Simulation summary

Formula, Symmetry, System, experiment, Method, Remark, Calculated band gap Eg [eV]
perovskite barium zirconium sulfide, -, on the r2SCAN+rVV10 structure, "band gap = 1.85 eV (distorted perovskite, ceramic, optical measurement)", CAM-B3LYP, -, 4.40
sodium triborate (NaB₃O₅), "P2₁/c, #14", -, -, r2SCAN0, -, 8.23
lanthanum copper oxysulfide (LaCuOS), "P4/nmm, #129", -, "band gap = 3.14 eV (tetragonal layered LaCuOS-type, powder, optical absorption edge)", LAK, -, 2.13
GaTb₄SbS₉, "Aea2, #41", -, band gap = 2.44 eV (orthorhombic), LDA, 4f levels left out, 2.00
Ti₄Sm₂BaO₁₂, "Pm, #6", -, -, B3LYP, 4f levels left out, 4.12
CdI2-type germanium diiodide, -, -, band gap = 2.59 eV (optical measurement), PBEsol, -, 1.82
tetragonal yttrium orthophosphate, -, -, "optical gap = 8.55 eV (powder, 7 K, exciton peak in VUV luminescence excitation spectrum)", r2SCAN0, -, 9.07
cubic rubidium hexabromotellurate, -, on the r2SCAN+rVV10 structure, "optical gap = 2.07 eV (powder, UV-visible absorption edge)", TASK, -, 2.56